{"formula": "tetragonal CaZrPb2O6", "sg": "P4mm, #99", "xc": "HSE06", "computed E_gap [eV]": 2.10}
{"formula": "CuGeSiP3", "sg": "Cm", "case": "Cm order with 57% unlike pairs", "xc": "PET-MAD-S 1.6 (machine-learned potential)", "bulk modulus K [GPa]": 83}
{"formula": "orthorhombic Ta3Au", "sg": "Cmmm, #65", "case": "at a pressure of 8 GPa", "xc": "HSE12s", "cell volume per atom [Å³ per atom]": 17.1, "observed": "Ta3Au (Pm-3n) at ambient pressure: volume = 17.78 Å³/atom (diffraction)"}
{"formula": "hexagonal CrV2WN4", "sg": "P-6m2, #187", "case": "uniaxial [0001] strain of +3%", "xc": "r2SCAN", "mean lateral strain ε_lat [%]": -0.571}
{"formula": "RuBi4Br2", "sg": "I4/m", "case": "+3% biaxial strain in the (110) plane, other dimensions held", "xc": "r2SCAN+D3(BJ)", "mean nearest-neighbor separation [Å]": 2.879, "minimum first-shell distance around Ru [Å]": 2.769, "longest Ru–neighbour distance in the first coordination sphere [Å]": 2.941}
{"formula": "Cu3Au-type Ni3Sn", "case": "(001) biaxial strain, ε∥ = +1%, ε⊥ = 0", "xc": "HSE06", "remark": "doubtful: the average over energy may be far from the value at the Fermi level itself, and can even change the other way", "N(E) within ~0.2 eV of EF [states/eV per atom]": 0.388}
{"formula": "rhombohedral AlBSb2", "sg": "R3m, #160", "xc": "r2SCAN", "bulk modulus K [GPa]": 69}
{"formula": "1T-niobium ditelluride", "case": "uniaxial [11-20] strain of -1.6%", "xc": "PBEsol+D3(BJ)-ATM", "cell volume per atom [Å³ per atom]": 23.6, "observed": "unstrained NbTe2 (C2/m): volume = 26.20 Å³/atom (diffraction)"}